First-principles data

1. TaAu (Cmme): MACE-MPA-0 (machine-learned potential) min. optical phonon freq. at Γ (imag. as negative) 27.79 cm⁻¹
2. Al2BiSbO8 (Cmmm): LDA atomic volume 10.4 Å³ per atom
3. tetragonal ZnRh$_{2}$Nb (P4/mmm): HISS min. optical phonon freq. at Γ (imag. as negative) 102.1 cm⁻¹
4. orthorhombic Co$_{4}$IrNi$_{3}$ (C222): r2SCAN density ρ 11.14 g/cm³, ⟨d$_{NN}$⟩ 2.488 Å, unit-cell parameter a 5.099 Å, b-axis lattice constant 6.930 Å, c 5.097 Å, mean nearest-neighbour (NN) distance of iridium for a coordination number of 12 2.529 Å
5. Ta6MoRh (Cmmm), on the lattice of V6MoRh: PBEsol N(E) within ~0.2 eV of E$_{F}$ 0.434 states/eV per atom
6. TiAgAl5 (P4/mmm): PBEsol elastic stiffness constant C$_{33}$ 116.6 GPa, elastic stiffness constant C$_{44}$ 63.18 GPa, Poisson's ratio (Voigt–Reuss–Hill average) 0.283, longitudinal sound velocity v$_{l}$ (polycrystalline) 6.334 km s⁻¹, transverse elastic wave velocity in the polycrystal 3.487 km s⁻¹, θ$_{D}$ from elastic constants 451.7 K
7. ScNaS2 (R-3m): PBEsol atomic volume 24.2 Å³ per atom
8. tetragonal LaMgGe$_{2}$ (P4/mmm): optPBE-vdW elastic stiffness constant C$_{13}$ 39.80 GPa, elastic stiffness constant C$_{33}$ 116.3 GPa, elastic stiffness constant C$_{44}$ 34.64 GPa, Poisson's ratio (Voigt–Reuss–Hill average) 0.259, longitudinal sound velocity v$_{l}$ (polycrystalline) 4.288 km s⁻¹, transverse elastic wave velocity in the polycrystal 2.445 km s⁻¹
9. tetragonal ordered Cd$_{0.5}$Hg$_{0.5}$S (P$\bar{4}$m2), 1 + 1 superlattice: HISS theoretical band gap E$_{g}$ 1.63 eV
10. Ti2NbSn (P4/mmm): SOGGA11 N(E) within ~0.2 eV of E$_{F}$ 0.775 states/eV per atom, mean carrier speed at the Fermi energy 3.388 10⁵ m/s
11. rhombohedral In$_{3}$Al$_{2}$P$_{2}$Bi$_{3}$ (R3m): MACE-MPA-0 (machine-learned potential) formation enthalpy -0.01 eV/atom
12. rhombohedral GaPtSrBa (R3m): OFR2 N(E) within ~0.2 eV of E$_{F}$ 1.008 states/eV per atom, mean carrier speed at the Fermi energy 2.841 10⁵ m/s
13. cubic tungsten mononitride (WN) (Pm$\bar{3}$m): r2SCAN theoretical band gap E$_{g}$ 0.00 eV
14. L12 Ni$_{3}$Ge (Pm$\bar{3}$m): CHGNet 0.3.0 (machine-learned potential) atomic volume 11.4 Å³ per atom
15. tetragonal elemental antimony (Sb) (P4/mmm): HSE06 atomic volume 28.8 Å³ per atom [experiment: Sb (R-3m): volume 29.96 Å³/atom (4 K, diffraction)]
16. YBO2Se (Cmc21): HSE06 unit-cell parameter a 5.632 Å, b-axis lattice constant 16.59 Å, c 4.170 Å, density ρ 3.592 g/cm³, ⟨d$_{NN}$⟩ 1.825 Å, mean nearest-neighbour (NN) distance of selenium for a coordination number of 5 2.960 Å [experiment: a = 5.662, b = 16.586 Å (on the paper's own axes)]
17. BiSbSeTe2 (P2/m), -1.5% uniaxial strain along [010]: PET-OMAD-S+D3(BJ) (machine-learned potential) strain energy E$_{s}$ 0.855 meV/atom, σ (uniaxial, tension positive) -0.626 GPa
18. In3Ga5As8 (P3m1): OFR2 (remark: doubtful: it includes the strain energy of another functional's geometry) formation enthalpy -0.32 eV/atom
19. GeSnS2Te2 (P3m1): HSE06+D3(BJ) atomic volume 24.2 Å³ per atom
20. Ta4WCr (P4/mmm): SevenNet-l3i5 (machine-learned potential) formation enthalpy -0.04 eV/atom
21. tetragonal MnPdLaGe$_{2}$ (I$\bar{4}$m2): r2SCAN net magnetization 0.83 Bohr magnetons per atom
22. orthorhombic IrMo$_{3}$Nb$_{4}$ (Pmmm): HSE06 theoretical band gap E$_{g}$ 0.00 eV
23. rhombohedral ZnAgPdBa (R3m): PBEsol N(E) within ~0.2 eV of E$_{F}$ 0.430 states/eV per atom, mean carrier speed at the Fermi energy 5.508 10⁵ m/s, Hill-averaged shear modulus G$_{H}$ 21.25 GPa, E$_{Hill}$ 55.98 GPa, elastic stiffness constant C$_{11}$ 97.72 GPa, elastic stiffness constant C$_{12}$ 44.70 GPa
24. MgBeZnTe3 (P3m1): PET-MAD-S 1.6 (machine-learned potential) (remark: without LO-TO splitting) top zone-centre optical mode 453 cm⁻¹